Simulation summary

Within r²SCAN, tetragonal Nb3Pd2 [I4/mmm] (remark: without LO-TO splitting) is found to have a highest phonon wavenumber at q = 0 (without LO–TO splitting) of 235 cm-1.
monoclinic SnGe3Se3Te [Pm] was studied in rVV10 (remark: without LO-TO splitting), where its highest phonon wavenumber at q = 0 (without LO–TO splitting) equals 204 cm-1.
Within rVV10, monoclinic ordered Sn0.25Ge0.75Se [Pm] (remark: without LO-TO splitting) is found to have a highest phonon wavenumber at q = 0 (without LO–TO splitting) of 205 cm-1.
Within r²SCAN, hexagonal YOs [P63/mmc] (remark: without LO-TO splitting) is found to have a highest phonon wavenumber at q = 0 (without LO–TO splitting) of 267 cm-1.
rhombohedral In5PBi2Sb2 [R3m] was studied in LDA (remark: without LO-TO splitting), where its highest phonon wavenumber at q = 0 (without LO–TO splitting) equals 295 cm-1.
tetragonal RbMgBi [P4/nmm] (ε_biax = -1.5% in the (110) plane) was studied in PET-OMat-S (machine-learned potential) (remark: without LO-TO splitting), where its highest phonon wavenumber at q = 0 (without LO–TO splitting) equals 231 cm-1.
monoclinic tin disulfide (SnS2) [P21/c] was studied in rVV10 (remark: without LO-TO splitting), where its highest phonon wavenumber at q = 0 (without LO–TO splitting) equals 353 cm-1. In the lab, SnS2 (P-3m1) shows a highest zone-centre phonon of 339 cm⁻¹ (single crystal, room-temperature far-infrared reflectivity).
Within r²SCAN, hafnon (hafnium silicate) ([110], [001] shear strain component = +1.5%) (remark: without LO-TO splitting) is found to have a highest phonon wavenumber at q = 0 (without LO–TO splitting) of 1033 cm-1. When unstrained HfSiO4 (I41/amd) is measured, the highest zone-centre phonon is 1022 cm⁻¹ (powder, Raman spectroscopy).
Within BLYP, trigonal SrCoO6I [P312] (remark: without LO-TO splitting) is found to have a highest phonon wavenumber at q = 0 (without LO–TO splitting) of 613 cm-1.
tetragonal La2CaAl [P4/mmm] was studied in PBEsol (remark: doubtful: it relaxed to a cell whose proportions differ from the given one's by over 8%; without LO-TO splitting), where its highest phonon wavenumber at q = 0 (without LO–TO splitting) equals 215 cm-1.
InGa4N2As3 [R3m] (at 1.5 GPa) was studied in PBEsol (remark: without LO-TO splitting), where its highest phonon wavenumber at q = 0 (without LO–TO splitting) equals 612 cm-1.
tetragonal CaPdAl6 [P4/mmm] was studied in SG4 (remark: without LO-TO splitting), where its highest phonon wavenumber at q = 0 (without LO–TO splitting) equals 404 cm-1.
Within HSE06, orthorhombic MgZn2Al3 [Cmmm] (cell parameters taken from MgZn2Ga3) (remark: without LO-TO splitting) is found to have a highest phonon wavenumber at q = 0 (without LO–TO splitting) of 292 cm-1.
hexagonal MgCdZnSe3 [P63mc] was studied in r²SCAN (remark: without LO-TO splitting), where its highest phonon wavenumber at q = 0 (without LO–TO splitting) equals 323 cm-1.
Mg2Pd3Si [R-3m] was studied in SevenNet-l3i5 (machine-learned potential) (remark: without LO-TO splitting), where its highest phonon wavenumber at q = 0 (without LO–TO splitting) equals 380 cm-1.
Within PET-MAD-S 1.6 (machine-learned potential), Ga2Al2As3Sb [Fmm2] (remark: without LO-TO splitting) is found to have a highest phonon wavenumber at q = 0 (without LO–TO splitting) of 358 cm-1.
orthorhombic Nb2Sn [Cmmm] was studied in PBEsol (remark: without LO-TO splitting), where its highest phonon wavenumber at q = 0 (without LO–TO splitting) equals 248 cm-1.
AgAu5Sn2 [I4/mmm] was studied in r²SCAN (remark: without LO-TO splitting), where its highest phonon wavenumber at q = 0 (without LO–TO splitting) equals 134 cm-1.
Within r²SCAN, orthorhombic SrTiSi2O7 [Cmcm] (uniaxially strained by +0.75% along [001]) (remark: without LO-TO splitting) is found to have a highest phonon wavenumber at q = 0 (without LO–TO splitting) of 1250 cm-1.
cubic KSrP [F-43m] was studied in PBEsol (remark: without LO-TO splitting), where its highest phonon wavenumber at q = 0 (without LO–TO splitting) equals 193 cm-1.
orthorhombic GaAl3N2P2 [Cmm2] was studied in MACE-MPA-0 (machine-learned potential) (remark: without LO-TO splitting), where its highest phonon wavenumber at q = 0 (without LO–TO splitting) equals 520 cm-1.
Within rev-vdW-DF2, tetragonal Cs3AuI2 [I4/mmm] (cell parameters taken from Rb3AuI2) (remark: without LO-TO splitting) is found to have a highest phonon wavenumber at q = 0 (without LO–TO splitting) of 101 cm-1.
Within r²SCAN, rhombohedral ordered Hg0.25Zn0.75Te [R3m] (remark: without LO-TO splitting) is found to have a highest phonon wavenumber at q = 0 (without LO–TO splitting) of 191 cm-1.
Within optPBE-vdW, tetragonal ScZrN2 [P4/mmm] (uniaxial [110] strain of -1.5%, laterally clamped) (remark: without LO-TO splitting) is found to have a highest phonon wavenumber at q = 0 (without LO–TO splitting) of 527 cm-1.